Simulation summary

Task: estimate the DFT-LDA result for L10 ZnPd.
Answer: V/N 13 Å^3/atom
Experimentally, ZnPd (P4/mmm) has a volume of 14.06 Å³/atom (diffraction).

Q: What does DFT (PBEsol) give for the Mn-Co-Pt compound MnCo6Pt [P4/mmm, tetragonal] (uniaxial strain ε = +1% along [110]) (remark: doubtful)?
A: The net spin moment is 0.7 μB/atom.

Q: What does DFT (PBEsol) give for the Ta-W-Co compound TaWCo6 [P4/mmm, tetragonal]?
A: The a-axis length is 3.568 angstrom, the unit-cell edge length c is 7.134 angstrom, the density ρ is 13.13 g/cm³, the average distance from each atom to its closest neighbor is 2.501 angstrom, the shortest Ta–neighbor distance in the first coordination shell is 2.523 angstrom and the longest Ta bond length in the first coordination shell is 2.552 angstrom.

Task: estimate the r2SCAN+rVV10 result for 1T-tantalum(IV) selenide.
Answer: average DOS within approximately ±0.2 eV of the Fermi level 0.522 states/eV per atom and average Fermi velocity 5.161 10⁵ m/s

Task: estimate the revPBE result for divanadium pentoxide [I4/mmm, tetragonal].
Answer: calculated band gap 0.0 eV
In experiments on V2O5 (Pmmn), the band gap is 2.17 eV.

Q: What does PET-OMat-S (machine-learned potential) give for the Ag-Ni-Sn compound AgNiSn [I4/mmm, tetragonal] (remark: without LO-TO splitting)?
A: The highest-frequency Γ mode without LO–TO splitting is 205 cm⁻¹.

Task: estimate the DFT (PBEsol) result for a free-standing 2D crystal of tungsten molybdenum sulfide W2MoS6 (uniaxial strain of +4.8% parallel to the shortest primitive vector).
Answer: a-axis length 3.295 angstrom, b lattice parameter 16.16 angstrom, average distance from each atom to its closest neighbor 2.383 angstrom, thickness between the outermost atoms 3.090 angstrom, shortest W–neighbor distance in the first coordination shell 2.377 angstrom and longest W bond length in the first coordination shell 2.425 angstrom

Q: What does DFT (PBE) give for Sn2GeC [P3m1, trigonal] (remark: doubtful)?
A: The DOS at EF is 0.184 states/eV per atom and the average Fermi velocity is 3.742 10⁵ m/s.

Q: What does TPSS give for cubic perovskite thallium manganese trifluoride (uniaxial strain ε = +2.25% along [001]) (remark: doubtful)?
A: The directional harmonic mean hole mass ⟨1/mh*⟩⁻¹ is 3.072 m₀.

Task: estimate the PBE+D3(BJ) result for HfSnCl8 [P2] (-4.5% uniaxial strain along [100], other dimensions held).
Answer: energy relative to the unstrained structure 8.701 meV per atom and uniaxial stress σ (positive in tension) -2.028 GPa

Q: What does rSCAN give for ordered TaGa0.5Al0.5 [Pmmm, orthorhombic]?
A: The average DOS within approximately ±0.2 eV of the Fermi level is 0.349 states/eV per atom and the average Fermi velocity is 6.217 10⁵ m/s.

Q: What does SevenNet-0 (machine-learned potential) give for ordered HgSe0.4Te0.6 [Cm, monoclinic]?
A: The G_Hill is 8.05 GPa, the Hill Young's modulus EH is 22.43 GPa, the Poisson's ratio νH in the Hill approximation is 0.394, the longitudinal wave speed cL in a polycrystal is 2.490 km/s, the vt (polycrystal) is 1.041 km/s and the elastic-constant Debye temperature TD is 107.7 K.

Task: estimate the PBE+D3(BJ) result for indium(II) sulfide [P6_3mc, hexagonal].
Answer: min. optical phonon freq. at Γ (imag. as negative) 14.01 cm⁻¹

Q: What does DFT (PBE) give for KIn2CAs [P4mm]?
A: The V/N is 27 Å^3/atom.

Q: What does DFT (PBEsol) give for GaAlAsP [Pmm2] (remark: without LO-TO splitting)?
A: The highest-frequency Γ mode without LO–TO splitting is 422 cm⁻¹.

Q: What does DFT (PBE) give for ordered Hf0.5Zr0.5S2 [I-4m2, tetragonal]?
A: The stiffness matrix element C33 is 41.96 GPa, the stiffness matrix element C44 is 18.68 GPa, the Poisson's ratio νH in the Hill approximation is 0.262, the longitudinal wave speed cL in a polycrystal is 4.481 km/s, the vt (polycrystal) is 2.545 km/s and the elastic-constant Debye temperature TD is 294.0 K.

Q: What does GW (G0W0@PBE) give for hafnium(IV) silicate [Cmmm, orthorhombic]?
A: The calculated lowest direct bandgap is 3.844 eV.

Task: estimate the LAK result for Ge5Si [P3m1, trigonal].
Answer: V/N 24 Å^3/atom

Task: estimate the CHGNet 0.3.0 (machine-learned potential) result for a free-standing 2D crystal of ordered GaSe0.5S0.5 (ε_biax = +4% in plane) (remark: without LO-TO splitting).
Answer: highest-frequency Γ mode without LO–TO splitting 197 cm⁻¹

Task: estimate the DFT (PBE) result for ordered Ga0.25Al0.75N [P-43m, cubic] (biaxially strained by +2% in the (001) plane, cell otherwise fixed).
Answer: average distance from each atom to its closest neighbor 1.940 angstrom, shortest N–neighbor distance in the first coordination shell 1.932 angstrom and longest N bond length in the first coordination shell 1.995 angstrom

Q: What does MACE-MPA-0 (machine-learned potential) give for carbon [Fd-3m, cubic] (under 1.5 GPa pressure)?
A: The V/N is 6 Å^3/atom.
In the lab, C (Fd-3m) at ambient pressure shows a volume of 5.67 Å³/atom (313 K, diffraction).

Task: estimate the DFT-LDA result for the In-Ga-Bi compound In5GaBi6 [P-4m2, tetragonal] (remark: doubtful).
Answer: average DOS within approximately ±0.4 eV of the Fermi level 0.244 states/eV per atom

Task: estimate the DFT (PBE) result for Hg2SSe [P-4m2].
Answer: density ρ 7.360 g/cm³, average distance from each atom to its closest neighbor 2.637 angstrom, a-axis length 4.339 angstrom, unit-cell edge length c 6.139 angstrom and average Hg-site bond length (4 nearest neighbors) 2.658 angstrom

Task: estimate the DFT (PBEsol) result for RuNiGe2 [P4/mmm].
Answer: V/N 13 Å^3/atom